DFT results

| Crystal | Space group | System | experiment | Method | Remark | Result |
|---|---|---|---|---|---|---|
| VCrMnGe | F-43m | - | - | r²SCAN | doubtful | formation energy -0.16 eV/atom |
| Mg5Ag3 | Cmmm, orthorhombic | - | - | r²SCAN | - | formation energy -0.16 eV/atom |
| Bi2YS4Cl | C2/m, monoclinic | at the lattice parameters of Bi2InS4Cl | - | r²SCAN | - | average distance from each atom to its closest neighbor 2.735 angstrom; average nearest-neighbor distance at the 6-coordinate Y site 2.699 angstrom |
| ScCr2AlO6 | R3 | +0.8% uniaxial strain along [0001] | - | LDA+U | - | largest local spin magnetic moment μ_spin 2.589 μ_B; E_strain 0.472 meV per atom; axial stress under uniaxial loading (tensile positive) 1.992 GPa |
| Y4FeRuCo2 | Pm, monoclinic | under biaxial strain of +1.5% in the (010) plane, other dimensions fixed | - | MACE-MPA-0 (machine-learned potential) | - | E_strain 4.892 meV per atom; ⟨σ∥⟩ (tension positive) 2.379 GPa |
| SrY2Se4 | P2/m, monoclinic | - | - | r²SCAN | - | bulk elastic modulus 43 GPa |
| Ca2In | Cmc21 | - | - | PBEsol | doubtful | density of electronic states g(E) within roughly 0.2 eV on either side of the Fermi level 0.547 states/eV per atom |
| Mn2Rh3Sb | P-3m1, trigonal | (0001) plane strained biaxially by -3% | - | PBEsol+DMFT | - | max. long-lived d moment (PM state) 3.881 μ_B; maximum instantaneous local moment of a d shell 3.987 μ_B |
| LaSeH | P-6m2, hexagonal | - | - | r²SCAN | - | electron effective mass 0.37 m_0 |
| Zr2VReGe2 | P-4m2, tetragonal | - | - | r²SCAN | - | density of electronic states g(E) within roughly 0.2 eV on either side of the Fermi level 0.718 states/eV per atom; second-order elastic constant C11 187.5 GPa; second-order elastic constant C12 214.6 GPa; second-order elastic constant C13 110.4 GPa; second-order elastic constant C33 331.4 GPa; second-order elastic constant C44 54.96 GPa |
| NbCo3 | R-3m, rhombohedral | - | - | PBEsol+DMFT | - | max. long-lived d moment (PM state) 0.265 μ_B; maximum instantaneous local moment of a d shell 1.735 μ_B; quasiparticle mass enhancement factor m*/mb 1.534 |
| Nb4Mn4Ni4GaSi3 | P-43m | - | - | r²SCAN | doubtful | net magnetic moment μ 0.44 μB/atom |
| Ba2SrZr2TiO9 | P-3m1 | on the lattice of Ba2SrZr2PbO9 | - | HSE06 | - | computed smallest direct gap 4.114 eV; orientationally averaged effective hole mass (harmonic average) 1.258 m_0 |
| copper dichloride | C2/m, monoclinic | at the lattice parameters of CuBr2 | unstrained CuCl2 (monoclinic layered, C2/m): ordered moment = 0.5 μB (for Cu, 2 K, neutron powder diffraction) | rev-vdW-DF2 | - | largest local spin magnetic moment μ_spin 0.464 μ_B |
| Ni5FeCo4 | P4/mmm, tetragonal | - | - | r²SCAN | without LO-TO splitting | ω_max(Γ) 265 1/cm |
| HfTaSeTe3 | Pm | - | - | r²SCAN+rVV10 | - | density of electronic states g(E) within roughly 0.2 eV on either side of the Fermi level 0.446 states/eV per atom |
| CoCuAl4 | C2/m, monoclinic | - | - | MACE-MPA-0 (machine-learned potential) | - | polycrystalline shear modulus in the Voigt-Reuss-Hill approximation 39.95 GPa; aggregate Young's modulus Y (VRH) 108.3 GPa; Poisson's ratio from the Hill-averaged bulk and shear moduli 0.355; isotropic aggregate VP 6.143 km/s; transverse sound velocity vt of the polycrystalline aggregate 2.910 km/s; ΘD (elastic) 409.2 K |
| BaCaMnO4 | I4mm, tetragonal | +0.5% uniaxial strain parallel to [001] | - | PBEsol | - | computed band gap 0.53 eV |
| In5H9 | I4mm, tetragonal | - | - | MN15-L | - | reflectivity at 589 nm 44.33 %; refractive index at 589 nm 1.702; extinction coefficient at 589 nm 2.220; refractive index at 193 nm 1.004; extinction coefficient at 193 nm 1.579 |
| Cd3HgSeS3 | Imm2, orthorhombic | - | - | r²SCAN | - | orientationally averaged effective hole mass (harmonic average) 0.244 m_0; energy per atom referenced to the Amm2 atomic arrangement 4.424 meV per atom |
| CaCu2In | R-3m, rhombohedral | - | - | MACE-MPA-0 (machine-learned potential) | - | bulk elastic modulus 33 GPa |
| Al3PBi2 | P4/mmm, tetragonal | - | - | HSE06 | - | atomic volume 21.5 Å³ per atom |
| V2Ir | Fd-3m, cubic | - | - | r²SCAN | - | density of electronic states g(E) within roughly 0.2 eV on either side of the Fermi level 0.486 states/eV per atom |
| Na2FeH4 | Fmmm | spins parallel | - | PBEsol+SOC | - | density of electronic states g(E) within roughly 0.4 eV on either side of the Fermi level 0.394 states/eV per atom; largest local spin magnetic moment μ_spin 1.064 μ_B; magnitude of the largest atomic orbital magnetic moment 0.081 μ_B |
| Na3PuO4 | Fmmm, orthorhombic | - | - | AM05+U | - | largest local spin magnetic moment μ_spin 3.617 μ_B |
| BaAg2 | P6/mmm, hexagonal | - | - | PET-OMat-S (machine-learned potential) | - | second-order elastic constant C44 16.74 GPa; Poisson's ratio from the Hill-averaged bulk and shear moduli 0.306; isotropic aggregate VP 2.786 km/s; transverse sound velocity vt of the polycrystalline aggregate 1.472 km/s; ΘD (elastic) 156.4 K |
| V8Ga4BC3 | R3m, rhombohedral | under biaxial strain of +1.6% in the (0001) plane, other dimensions fixed | - | PBEsol | - | density of electronic states g(E) within roughly 0.4 eV on either side of the Fermi level 0.556 states/eV per atom; E_strain 7.080 meV per atom; ⟨σ∥⟩ (tension positive) 6.250 GPa |
| SrCaPtCuAl4 | P1 | - | - | HSE06 | doubtful: it includes the strain energy of another functional's geometry | energy per atom referenced to the Amm2 atomic arrangement 4.637 meV per atom |
| SnC12Si | R3m, rhombohedral | - | - | PET-OMat-S (machine-learned potential) | - | lowest zone-center optical phonon frequency (negative if imaginary) 27.80 1/cm |
| C4H4FN3O | P21/c, monoclinic | pressurized to 4 GPa | - | LDA | - | orientationally averaged effective hole mass (harmonic average) 4.275 m_0 |
| KInP2S7 | C2, monoclinic | pressurized to 1 GPa | - | r²SCAN | doubtful | orientationally averaged effective hole mass (harmonic average) 1.353 m_0 |
| KMgIrCl6 | P312, trigonal | - | - | PBEsol | - | computed band gap 2.17 eV |